DFT results

hybrid DFT (HSE06) gives ZnGaPS in R3m a calculated E_gap of 2.78 eV.

DFT (r2SCAN) predicts that HfMnAs in Pnma has a calculated E_gap of 0.00 eV.

DFT (r2SCAN) gives NiMnO3 in C2/m a calculated E_gap of 0.00 eV. Experiment gives NiMnO3 (rhombohedral, R-3) a band gap of 2.2 eV (nanostructure, UV-visible absorption).

hybrid DFT (HSE06) predicts that Bi6IrO12 in R-3, #148 has a calculated E_gap of 1.07 eV.

hybrid DFT (HSE06) gives ordered Hf0.5Zr0.5O2 in P-4m2, #115 a calculated E_gap of 5.97 eV.

hybrid DFT (HSE06) predicts that AlPO4 (aluminium orthophosphate) in P2_1/c, #14 has a calculated E_gap of 7.51 eV. In experiments on AlPO4 (phase not stated), the optical gap is 8.1 eV.

hybrid DFT (HSE06) gives KSr2RuTc2O9 in I4/mmm a calculated E_gap of 1.00 eV.

hybrid DFT (HSE06) predicts that Cs2Na2Tc2O3(PO4)2 in P63/m has a calculated E_gap of 3.54 eV.

DFT (r2SCAN) gives Ti3CdC2 in P63/mmc a calculated E_gap of 0.00 eV.

hybrid DFT (HSE06) predicts that Sr2FeH6 in Fm-3m has a calculated E_gap of 3.73 eV.

hybrid DFT (HSE06) gives CuReN2 in P6_3/mmc, #194 a calculated E_gap of 1.30 eV.

hybrid DFT (HSE06) gives Al3V3Si2B2O16 in P1, #1 a calculated E_gap of 2.76 eV.